Calculated properties

GFN1-xTB (tight binding) predicts that Bi3SbSeTe5 (R3m) (at 2 GPa) has a mean atomic volume of 28 Å³/atom.

PET-OMAD-S (machine-learned potential) predicts that monoclinic N2TiZr (#12) (uniaxially strained by -0.8% along [010]) has an energy relative to the unstrained structure of 0.610 meV/atom and a uniaxial tensile stress (negative in compression) of -2.371 GPa.

r2SCAN+rVV10 predicts that orthorhombic AuTa4 (#69) has a near-Fermi-level density of states (DOS, window half-width ≈ 0.2 eV) of 0.897 states/eV per atom.

r2SCAN+D3(BJ) predicts that monoclinic C2H5N3O3 (#9) has a smallest first-neighbour distance of oxygen of 1.019 Å and a maximum first-shell O–neighbour separation r_max of 1.240 Å.

DFT (PBEsol) predicts that Mg3Y2Co2 (Cmmm) has a near-Fermi-level density of states (DOS, window half-width ≈ 0.2 eV) of 0.739 states/eV per atom.

DFT (r2SCAN) predicts that Sr2LaRuO6 (P-1) has a net magnetic moment μ of 0.3 Bohr magnetons per atom.

rSCAN predicts that orthorhombic CsPbBr3 (Pnma) (-1.6% uniaxial strain along [010]) has an optical absorption threshold at 10 per micron of 4.169 eV, an optical reflectivity at a wavelength of 589 nm of 12.66 %, a real refractive index (589 nm) of 2.104, an extinction coefficient at 589 nm of 0.000, a real refractive index (193 nm) of 1.239 and an extinction coefficient at 193 nm of 1.469.

hybrid DFT (HSE06) gives monoclinic I2MgO2Sr2 (#12) a computed smallest direct gap of 4.522 eV.

As measured, O3SiSr (C2/c) has a = 12.305, b = 7.129, c = 10.861 Å (single crystal, single-crystal diffraction, on the paper's own axes). As measured, unstrained O3SiSr (monoclinic, C2/c) has a density of 3.65 g/cm³. DFT (r2SCAN) gives pseudowollastonite-type O3SiSr (biaxially strained by -1% in the (010) plane) a cell length a of 12.23 Å, a b-axis length of 7.228 Å, a lattice constant c of 10.80 Å, a D_calc of 3.673 g/cm³, an average nearest-neighbor distance ⟨d_NN⟩ of 1.780 Å and a smallest first-neighbour distance of silicon of 1.591 Å.

PET-OMat-S (machine-learned potential) gives Zr2PdNi3Al2 (P3m1) a formation enthalpy of -0.7 eV per atom.

Experiment gives unstrained MoO3 (Pnma) an optical gap of 3.05 eV. r2SCAN+rVV10 gives MoO3 (Cmcm) (+2% uniaxial strain along [100]) a computed band gap of 0.3 eV.

In experiments on unstrained Nb2O5 (phase not stated), the electron mass is 3 m_e (density-of-states). HISS gives N-Nb2O5 (C2/m) (-1.5% biaxial strain in the (100) plane) an average electron effective mass of 0.68 m_0.